We ran DFT (PBEsol) on epsilon-Au3In (+2.4% axial strain in the [100] direction) and found that its volume is 17.9 Å³/atom. Measurements on unstrained Au3In (Pmmn) find a volume of 17.98 Å³/atom (diffraction).
We ran DFT (PBEsol) on ScTaO4 (space group C2/c) and found that its shortest distance from Ta to another atom is 1.881 Å.
We ran SevenNet-0 (machine-learned potential) on InAlO3 (space group C2/m) (remark: without LO-TO splitting) and found that its top optical phonon is 743 cm-1.
When CuAu-ordered InGaP2 (space group P-4m2) is calculated with DFT (PBE), the shear modulus (Hill average) is 39.15 GPa, the Young's modulus (Hill average) is 98.27 GPa, the elastic constant C11 is 125.7 GPa, the elastic constant C12 is 24.57 GPa and the elastic constant C13 is 49.10 GPa.
We ran DFT (PBEsol) on Co5Pt2SiGe3 (space group P-6m2) (P = 6 GPa) and found that its volume is 12.9 Å³/atom.
When ordered HgSe0.5Te0.5 (space group R-3m) is calculated with SevenNet-0 (machine-learned potential), the energy of formation is -0.06 eV/atom.
When InGaAlP3 (space group C222) is calculated with MACE-MPA-0+D3(BJ) (machine-learned potential), the shear modulus (Hill average) is 39.19 GPa, the Young's modulus (Hill average) is 102.3 GPa, the highest zone-centre vibration of the computed cell is 421.7 cm⁻¹ and the energy relative to the Imm2 order is 2.435 meV/atom.
When Na3LiCl3I (space group R3m) (+2% biaxial strain in the (0001) plane) is calculated with r²SCAN+rVV10, the calculated band gap is 3.61 eV.
When B2 ZrPd (space group Pm-3m) is calculated with DFT (PBEsol), the volume is 18.1 Å³/atom.
When ordered CdSe0.5Te0.5 (space group R3m) is calculated with optB88-vdW, the volume is 33.2 Å³/atom.
We ran GFN1-xTB (tight binding) on simple cubic Ge and found that its bulk modulus is 100 GPa. As measured, Ge (phase not stated) has a bulk modulus of 76.8 GPa (73 K, cubic, from single-crystal elastic constants).
When Ti3VO8 (space group Immm) is calculated with CHGNet 0.3.0 (machine-learned potential), the volume is 10.6 Å³/atom.
We ran GFN1-xTB (tight binding) on CSi2 (space group P-3m1) (remark: doubtful: it relaxed to a cell whose proportions differ from the given one's by over 8%) and found that its volume is 14.5 Å³/atom.
When matlockite (PbFCl) (space group P4/nmm) is calculated with GLLB-SC, the hole mass (harmonic mean over directions) is 0.927 m_e.
We ran DFT (PBE) on ordered W0.5Mo0.5O3 (space group P4mm) (-1.5% (001) biaxial strain) (remark: without LO-TO splitting) and found that its top optical phonon is 1029 cm-1.
When InAl2Sb3 (space group P3m1) is calculated with DFT (PBEsol), the mean electron mass is 0.05 m_e.